DFT results

We ran r2SCAN+rVV10 on KBr (Pm-3m, #221) and found that its cell volume per atom is 30.4 Å^3/atom. Experimentally, KBr (Fm-3m) has a volume of 35.69 Å³/atom (diffraction).
When PbBa2O4 (I4/mmm, #139) is calculated with HSE06+D3, the cell volume per atom is 17.0 Å^3/atom. In experiments on it, the volume is 17.53 Å³/atom (diffraction).
We ran DFT-PBE on EuTe2 (I4/mcm, #140) and found that its cell volume per atom is 32.8 Å^3/atom.
When Pr2O3 (Ia-3, #206) is calculated with DFT-r2SCAN, the cell volume per atom is 17.8 Å^3/atom. As measured, Pr2O3 (P321) has a volume of 15.40 Å³/atom (diffraction).